Calculated properties

LiO8 (lithium oxide) (space group C2, #5) by HSE06 (remark: doubtful: it relaxed to a cell whose proportions differ from the given one's by over 8%) -> density of states within about 0.2 eV of the Fermi level 0.177 states/eV per atom
triiron silicide (space group Fm-3m, #225), -1.2% uniaxial strain along [110] by rMS-RPBEl -> density of states within about 0.2 eV of the Fermi level 0.731 states/eV per atom, mean Fermi velocity 2.635 10⁵ m/s, spin polarisation near the Fermi level -8.05 %, largest spin moment on one atom 2.563 μB, energy relative to the unstrained cell 1.600 meV/atom, uniaxial stress, positive in tension -3.678 GPa [measured: unstrained Fe3Si (Fm-3m): ordered moment = 2.4 μB (for Fe)]